Simulation summary

Crystal & Space group & Case & Method & Average volume per atom [A^3/atom] & expt. \\
\hline
SiO2 & Ima2 & +1% biaxial strain in the (001) plane & PET-OMat-S (machine-learned potential) & 18.8 & unstrained SiO2 (P3221): volume 13.03 Å³/atom (diffraction) \\
Li3Ge & Fm-3m, no. 225 & - & RPBE & 15.6 & - \\
ordered Sn0.5Ge0.5Se0.5Te0.5 & Pmc21, no. 26 & -2% biaxial strain in the (100) plane & r2SCAN+rVV10 & 27.1 & - \\
WMo3S6Se2 & P3m1 & +1.5% biaxial strain in the (0001) plane & PBE+D3(BJ) & 18.3 & - \\
RbAlSiO4 & P63 & +3% uniaxial strain along [11-20] & PET-OMAD-S+D3(BJ) (machine-learned potential) & 15.0 & - \\
TaLi7As4 & C2/c, no. 15 & - & PET-OMat-S+D3(BJ) (machine-learned potential) & 17.4 & - \\
Si3N2P2 & P21/m, no. 11 & - & DFT-LDA & 14.0 & - \\
zinc telluride (ZnTe) & P63/mmc, no. 194 & - & DFT (PBE) & 24.0 & ZnTe (F-43m): volume 28.08 Å³/atom (diffraction) \\
Ti2PbBaO6 & Pm, no. 6 & -1% biaxial strain in the (001) plane & PET-OMat-S+D3(BJ) (machine-learned potential) & 12.7 & - \\
magnesium ditelluride (MgTe2) & P63/mmc, no. 194 & - & DFT (PBEsol) & 32.3 & MgTe2 (Pa-3): volume 28.89 Å³/atom (diffraction) \\
ordered SnSi1.5Ge0.5C2 & R3m, no. 160 & +0.5% biaxial strain in the (0001) plane & MACE-MPA-0 (machine-learned potential) & 14.9 & - \\
SnZrBa2O6 & P4/mmm, no. 123 & - & MACE-MPA-0+D3(BJ) (machine-learned potential) & 14.8 & - \\
ordered PbZr0.5Ti0.5O3 & Amm2, no. 38 & at 5 GPa & SevenNet-0 (machine-learned potential) & 13.6 & - \\
Nb2Hf3N5 & R-3m, no. 166 & at 3 GPa & PET-OMAD-S (machine-learned potential) & 10.9 & - \\
ordered Cd0.5Zn0.5O & Pmc21, no. 26 & +3% uniaxial strain along [001] & DFT (PBE) & 14.6 & - \\
PbCs2BrI5 & I4mm, no. 107 & - & r2SCAN meta-GGA & 45.5 & - \\
rock salt sodium fluoride & Fm-3m, no. 225 & - & PBE+D4 & 13.0 & volume 12.49 Å³/atom (341 K, diffraction) \\
ordered Si0.5Ge0.5 & R3m, no. 160 & - & GFN1-xTB (tight binding) & 23.1 & - \\
Al5Ga2As7 & C2, no. 5 & C2 order with 43% unlike pairs & GFN1-xTB (tight binding) & 22.3 & - \\
ordered Mg0.5Zn0.5S0.5Se0.5 & R3m, no. 160 & - & RPBE & 24.4 & - \\
Al4Se3S & P3m1 & - & PBE+D3(BJ) & 23.8 & - \\
SnMgAs2 & R3m, no. 160 & -1.5% uniaxial strain along [0001] & MACE-MPA-0 (machine-learned potential) & 28.5 & - \\
MnTiPb2O6 & P4/mmm, no. 123 & -1% biaxial strain in the (001) plane & MACE-MPA-0 (machine-learned potential) & 12.2 & - \\
SnHfCd4O8 & P2/m, no. 10 & at 2.5 GPa & DFT (PBE) & 13.1 & - \\